DFT results

## MnCrF6 (P2/m)
r2SCAN+U results
volume: 13 Å3/atom

## LiNi3O4 (Immm)
r2SCAN meta-GGA results
remark: the magnetic order is undecided
magnetic moment per atom: 0.0 μB per atom

## cobalt(II) sulfide (F-43m)
r2SCAN+rVV10 results
magnetic moment per atom: 0.0 μB per atom

## Mn4Al11 (P-1), no spin
r2SCAN meta-GGA results
computed E_g: 0.0 eV

## UAsTe (P4/nmm)
r2SCAN+rVV10 results
volume: 26 Å3/atom
experiment: volume = 25.36 Å³/atom (diffraction)

## NH3Br (Cm)
rev-vdW-DF2 results
ΔE_f: -0.3 eV per atom
experiment: NH3Br (solid): formation enthalpy = -0.281 eV/atom (298 K)

## Tl2CdHfSe4 (I-42m)
HSE06 hybrid DFT results
computed E_g: 1.7 eV

## Fe(OH)2Cl·H2O (P1)
r2SCAN meta-GGA results
largest atom-resolved magnetic moment: 3.71 μ_B
saturation magnetisation μ_0M_s: 0.00 T
energetic preference for ferromagnetism over the lowest-lying alternative ordering: -105 meV per magnetic atom

## Y3GaO6 (Cmc21)
r2SCAN meta-GGA results
ΔE_f: -3.5 eV per atom

## Al2Si5O13 (C2)
HSE06 hybrid DFT results
computed E_g (direct): 6.15 eV

## NaMn2O4 (Pmma)
r2SCAN+U results
computed E_g: 1.5 eV

## Cs2HgSnS4 (I-42m)
r2SCAN+rVV10 results
elastic shear modulus: 13 GPa
Young's modulus (Y): 34 GPa

## PbHgIn2Se4 (I422)
HSEsol results
volume: 26 Å3/atom

## Na3Bi3V2O10 (Amm2)
r2SCAN+U results
remark: the magnetic order is undecided
largest atom-resolved magnetic moment: 0.73 μ_B
saturation magnetisation μ_0M_s: 0.08 T
energetic preference for ferromagnetism over the lowest-lying alternative ordering: 0.0 meV per magnetic atom

## Li5Te2Cl (Imm2)
HSEsol results
magnetic moment per atom: 0.0 μB per atom

## BaSrZnF6 (I4mm)
r2SCAN meta-GGA results
magnetic moment per atom: 0.0 μB per atom